molybdenum sulfide selenide (MoSeS) (space group P-3m1, trigonal) (under biaxial strain of +0.8% in the (0001) plane) was studied in LDA, where its computed Eg equals 0.4 eV. Experiment gives MoSeS (P3m1) an optical gap of 1.68 eV (film, 1 layer, photoluminescence).

TiTaRuCu (space group F-43m, cubic) (at 6 gigapascals) was studied in MACE-MPA-0 (machine-learned potential), where its lowest ω_opt(Γ) (< 0 if imaginary) equals 119.1 1/cm.

ScZn2 (space group I4/mmm, tetragonal) was studied in LDA, where its D(E) averaged from about 0.2 eV below to about 0.2 eV above EF equals 0.745 states/eV per atom and its mean magnitude of the group velocity on the Fermi surface equals 4.374 10⁵ m/s.

Within r2SCAN, Sn2CO6 (space group C222) is found to have an E_f of -1.2 eV/atom.

Mg3Cd2O5 (space group I4/mmm, tetragonal) (under biaxial strain of +2.4% in the (100) plane, other dimensions fixed) was studied in LAK, where its computed Eg equals 1.6 eV.

zincblende zinc sulfide (-1% axial strain in the [110] direction) was studied in r2SCAN+D3(BJ), where its V/N equals 19 Å³/atom. As measured, unstrained ZnS (F-43m) has a volume of 19.78 Å³/atom (diffraction).

Within PBE, In2PAs (space group P-4m2) (+2.25% shear strain between [001] and [100]) is found to have a total energy per atom referenced to zero strain of 1.572 meV/atom and a shear stress σs of 0.809 GPa.

wurtzite InAs (space group P63mc) was studied in r2SCAN+D3(BJ), where its V/N equals 28 Å³/atom. Experimentally, InAs (F-43m) has a volume of 27.79 Å³/atom (diffraction).

Within PBE, Sb3O7F (space group Cmmm) (-1% biaxial strain in the (010) plane) is found to have an a-axis length of 6.442 Å, a lattice parameter b of 11.02 Å, a unit-cell parameter c of 3.794 Å, a theoretical density of 6.119 g/cc, an average distance from each atom to its closest neighbor of 1.974 Å and a shortest bond length from O to its first coordination sphere of 1.897 Å.

Within PBEsol, AuInSi (space group I4mm, tetragonal) is found to have an a-axis length of 3.125 Å, a unit-cell parameter c of 11.71 Å, a theoretical density of 9.870 g/cc and an average distance from each atom to its closest neighbor of 2.808 Å.

ScIn4GaN6 (space group C2/m, monoclinic) (under biaxial strain of -2.4% in the (001) plane) was studied in PBEsol (remark: doubtful), where its hole conductivity effective mass (directional harmonic mean) equals 0.466 m₀.

WMoN2 (space group Pmm2, orthorhombic) (+1.5% axial strain in the [100] direction) was studied in LDA, where its D(E) averaged from about 0.2 eV below to about 0.2 eV above EF equals 0.507 states/eV per atom, its mean magnitude of the group velocity on the Fermi surface equals 5.647 10⁵ m/s, its total energy per atom referenced to zero strain equals 3.957 meV/atom and its longitudinal stress in uniaxial tension (+) or compression (−) equals 8.371 GPa.

Within r2SCAN+rVV10, PtNi3 (space group Pm-3m, cubic) (fixed MnNi3 cell) (remark: doubtful) is found to have a net spin moment of 0.6 μ_B/atom. In the lab, unstrained PtNi3 (Cu3Au type, Pm-3m) shows a saturation moment per atom of 0.415 μB (0 K, ordered state).

Within optB88-vdW, CaLa2Ti (space group P-3m1, trigonal) is found to have a lowest ω_opt(Γ) (< 0 if imaginary) of -30.26 1/cm.

Within PBE+U, Rb2V5O13 (space group I4mm) is found to have an E_f of -2.4 eV/atom.

Within mBJ, GeSiO4 (space group C2) is found to have a computed Eg of 6.4 eV.

Mg2CdSnO4 (space group P4mm) was studied in rev-vdW-DF2, where its electron effective mass m* equals 0.22 m₀.

ZrTi2N3 (space group P-3m1, trigonal) (-1.5% axial strain in the [0001] direction) was studied in rev-vdW-DF2, where its computed Eg equals 0.0 eV.

PbSiC2 (space group P-6m2, hexagonal) was studied in r2SCAN+rVV10, where its theoretical density equals 5.916 g/cc, its average distance from each atom to its closest neighbor equals 1.994 Å, its a-axis length equals 3.454 Å and its mean distance between the lead site and the 3 closest atoms equals 1.994 Å.

GeSb2SeTe3 (space group Imm2) was studied in r2SCAN, where its V/N equals 32 Å³/atom.

titanium monosilicide (TiSi) (space group Cmmm, orthorhombic) was studied in r2SCAN (remark: doubtful: it includes the strain energy of another functional's geometry), where its E_f equals -0.5 eV/atom. As measured, TiSi (Pnma) has a formation enthalpy of -145 kJ/mol (direct reaction calorimetry).

Within PET-MAD-S 1.6 (machine-learned potential), AgCu2Al (space group R-3m, rhombohedral) is found to have a VRH shear modulus G of 33.48 GPa, an E_Hill of 92.05 GPa, an elastic stiffness coefficient c11 of 220.6 GPa, an elastic stiffness coefficient c12 of 88.32 GPa, an elastic stiffness coefficient c13 of 62.10 GPa and an elastic stiffness coefficient c33 of 236.9 GPa.

Fe2Pt3PdNi2 (space group Pmm2, orthorhombic) was studied in WC, where its net spin moment equals 1.2 μ_B/atom.

Zr2CSi (space group Pmmn, orthorhombic) (at 3 gigapascals) was studied in r2SCAN, where its d_max from C to its first coordination shell equals 2.568 Å and its ΔV/V equals -1.918 %.

SrPbTi2O6 (space group P4/mmm, tetragonal) (under biaxial strain of -3% in the (001) plane, other dimensions fixed) was studied in vdW-DF-cx, where its computed min. direct gap equals 2.049 eV.

CdMg4SeTe4 (space group R-3m, rhombohedral) was studied in PBEsol, where its V/N equals 25 Å³/atom.

Within RPBE, LaLuAl2O6 (space group P4/mmm, tetragonal) is found to have an E_f of -3.0 eV/atom.

Y2AlBN4 (space group Cm, monoclinic) was studied in PET-OMAD-S (machine-learned potential) (remark: without LO-TO splitting), where its top zone-centre optical mode equals 1125 1/cm.

Within r2SCAN+rVV10, ScNbZr2F6 (space group Amm2, orthorhombic) (at 3 gigapascals) is found to have a V/N of 13 Å³/atom.

TaW3CN3 (space group P3m1) was studied in PET-OMat-S (machine-learned potential), where its VRH shear modulus G equals 162.7 GPa, its E_Hill equals 422.3 GPa, its elastic stiffness coefficient c11 equals 610.6 GPa, its elastic stiffness coefficient c12 equals 201.6 GPa, its elastic stiffness coefficient c13 equals 215.9 GPa and its elastic stiffness coefficient c33 equals 639.9 GPa.

FeCoPdNi (space group Pmmm, orthorhombic) (-3% axial strain in the [100] direction) was studied in r2SCAN, where its D(E) averaged from about 0.2 eV below to about 0.2 eV above EF equals 0.451 states/eV per atom, its mean magnitude of the group velocity on the Fermi surface equals 4.817 10⁵ m/s, its spin polarization P close to the Fermi level equals -38.53 % and its maximum spin magnetic moment on a single atom equals 3.095 Bohr magnetons.

Within PBEsol, Hg5S4Se (space group R3m) is found to have an E_f of -0.2 eV/atom.